Benchmark for Li2SrSnS4 (I-42m)

Lattice constant a: calculated: PBEsol 6.649 Å | measured: 6.659 Å (296 K, diffraction)
Lattice constant c: calculated: PBEsol 7.829 Å | measured: 7.918 Å (tetragonal)
Band gap: calculated: GW (G0W0 from PBEsol) 3.88 eV; r2SCAN 2.98 eV; PBE+D3(BJ) 2.29 eV; HSE06 3.64 eV; HSE06@PBE 3.56 eV; PBEsol 2.40 eV; r2SCAN+rVV10 2.95 eV; DD-r2SCANH with spin-orbit coupling 4.36 eV; optB88-vdW 2.36 eV; GW (G0W0 from PBE) 3.94 eV; PBE+D3 2.50 eV; PBE 2.46 eV | measured: 3.1 eV (powder, optical absorption edge)
Density: calculated: r2SCAN+rVV10 3.28 g/cm³; PBEsol 3.34 g/cm³; r2SCAN 3.23 g/cm³ | measured: 3.296 g/cm³ (tetragonal, calculated from X-ray cell)
Volume: calculated: PBE+D3(BJ) 21.88 Å³/atom; CHGNet 0.3.0 (machine-learned potential) 22.59 Å³/atom; r2SCAN+rVV10 22.03 Å³/atom; PBEsol 21.63 Å³/atom; PET-OMat-S (machine-learned potential) 22.75 Å³/atom; the RPA on the volume (on PBEsol's orbitals) 21.9 Å³/atom; optB88-vdW 22.51 Å³/atom; r2SCAN 22.41 Å³/atom; PBE 22.76 Å³/atom | measured: 21.94 Å³/atom (296 K, diffraction)